Computed values

Compound & Symmetry & System & Functional & Remark & Result & measured \\
\hline
CaMnO3 & Pnma & spins alternating (110) planes & mBJ & - & largest single-site spin moment (m$_{max}$) 2.475 Bohr magnetons & CaMnO3 (orthorhombic perovskite, Pnma): ordered moment 2.75 μB (for Mn) \\
V$_{2}$WMoTe$_{8}$ & Pmm2 & - & rev-vdW-DF2 & - & longest Te bond length in the first coordination shell 2.747 Å & - \\
1T-SnSe2 & P-3m1 & +1% uniaxial strain along [1-100] & PBE+D3(BJ) & without LO-TO splitting & highest Γ-point phonon frequency 239 cm^-1 & - \\
CSi$_{2}$ & Cm & - & PBE & - & density of states N(E) averaged over approximately E$_{F}$ ± 0.4 eV 0.143 states/eV per atom & - \\
GeBi2S4 & - & sheet & LDA & - & avg. NN distance r$_{NN}$ 2.667 Å; vertical distance between the top and bottom atoms 9.851 Å; unit-cell parameter a 3.861 Å; average distance from the Bi site to its 6 nearest neighbors 2.807 Å & - \\
Ni & Im-3m & - & PBEsol & doubtful: the cell is unstable against strain in DFT & elastic stiffness coefficient c$_{11}$ 158.1 GPa; elastic stiffness coefficient c$_{12}$ 245.7 GPa; elastic stiffness coefficient c$_{44}$ 170.5 GPa & - \\
HfVW2Si4 & Pmm2 & - & PET-OMat-S (machine-learned potential) & - & volume 15.3 Å³/atom & - \\
Ru5Ir & R32 & -3% uniaxial strain along [11-20], other dimensions held & PBEsol & - & density of states N(E) averaged over approximately E$_{F}$ ± 0.2 eV 0.789 states/eV per atom; E(ε) − E(0) 26.20 meV atom⁻¹; uniaxial stress (+ tensile, − compressive) -21.57 GPa & - \\
rock-salt YS & Fm-3m & - & LDA & - & density of states N(E) averaged over approximately E$_{F}$ ± 0.2 eV 0.415 states/eV per atom; mean Fermi velocity ⟨v$_{F}$⟩ 9.550 10⁵ m/s & - \\
MgGe$_{2}$Br$_{6}$ & P$\bar{3}$m1 & - & rSCAN & - & CBM effective mass 0.40 mₑ & - \\
cubic CsSnBr$_{3}$ & - & - & HSE06 & - & calculated min. direct gap 1.105 eV & - \\
In$_{2}$AlP$_{2}$As & Imm2 & ε_[010] = -1%, uniaxial & PBEsol & - & CBM effective mass 0.08 mₑ & - \\
Na$_{5}$V$_{2}$O$_{6}$ & P$\bar{3}$1m & - & r²SCAN & - & magnetic moment 0.23 Bohr magnetons per atom & - \\
Pb3SnSeTe3 & P4/mmm & +1% uniaxial strain along [110] & LDA & - & E(ε) − E(0) 1.288 meV atom⁻¹; uniaxial stress (+ tensile, − compressive) 1.329 GPa & - \\
Pb$_{2}$SnGe & P$\bar{4}$m2 & - & r²SCAN & - & density of states N(E) averaged over approximately E$_{F}$ ± 0.2 eV 0.172 states/eV per atom; mean Fermi velocity ⟨v$_{F}$⟩ 6.623 10⁵ m/s; G$_{H}$ 17.79 GPa; E$_{Hill}$ 46.15 GPa; elastic stiffness coefficient c$_{11}$ 64.02 GPa; elastic stiffness coefficient c$_{12}$ 19.99 GPa & - \\
MgAg$_{6}$Zn & P4/mmm & - & PET-OMAD-S (machine-learned potential) & without LO-TO splitting & highest Γ-point phonon frequency 233 cm^-1 & - \\
Zr4Co7Ge6 & Im-3m & +3.6% biaxial strain in the (111) plane & r²SCAN & - & density of states N(E) averaged over approximately E$_{F}$ ± 0.4 eV 0.529 states/eV per atom & - \\
Ge$_{9}$Sn & R3m & - & GFN1-xTB (tight binding) & - & volume 25.1 Å³/atom & - \\
In$_{5}$AlAs$_{6}$ & P$\bar{4}$m2 & under 6 GPa & HSE06@PBE & - & calculated min. direct gap 1.066 eV & - \\
SnSSe & P2$_{1}$/m & +1.6% biaxial strain in (100), no Poisson relaxation & LDA & - & calculated min. direct gap 0.779 eV & - \\
TiCo2Al & P4/mmm & -4.5% uniaxial strain along [001], other dimensions held & LDA & - & magnetic moment 0.00 Bohr magnetons per atom & unstrained TiCo2Al (Fm-3m): saturation moment per atom 0.1875 μB (5 K, SQUID magnetometry) \\
Mg$_{4}$CBr$_{4}$ & I4/mmm & under 6 GPa & r²SCAN & - & ΔV/V$_{0}$ -8.378 % & - \\
hexagonal diamond Si & - & - & r²SCAN & - & calculated min. direct gap 1.383 eV & Si (phase not stated): smallest direct gap 3.4 eV (4 K) \\
FePtNi & P3m1 & +3% biaxial strain in (0001), no Poisson relaxation & optB86b-vdW & - & magnetic moment 1.27 Bohr magnetons per atom & - \\
ZnSnO$_{3}$ & Pnma & - & PBE & - & formation energy per atom -1.45 eV atom⁻¹ & - \\
InAlSb$_{2}$ & R3m & - & SCAN & - & volume 31.9 Å³/atom & - \\
W$_{2}$S$_{3}$Se & P3m1 & - & GW (G0W0@PBEsol) & - & calculated min. direct gap 1.916 eV & - \\
PbSnAs2 & R3m & +1.6% biaxial strain in the (0001) plane & PBE+D3(BJ) & - & volume 34.3 Å³/atom & - \\
Sn2Re2S7Se & P3m1 & - & PBE+D3(BJ) & - & density of states N(E) averaged over approximately E$_{F}$ ± 0.4 eV 0.396 states/eV per atom & - \\
TaMoS$_{4}$ & P$\bar{6}$m2 & - & LDA & doubtful: it includes the strain energy of another functional's geometry & formation energy per atom -1.15 eV atom⁻¹ & - \\
Mo$_{2}$SeTe$_{3}$ & P$\bar{6}$m2 & - & rev-vdW-DF2 & - & hole effective mass (harmonic mean over directions) 1.473 mₑ & - \\
Sn$_{2}$W$_{2}$Se$_{5}$Te$_{3}$ & P3m1 & - & PET-MAD-S 1.6 (machine-learned potential) & doubtful: it includes the strain energy of another functional's geometry & formation energy per atom -0.14 eV atom⁻¹ & - \\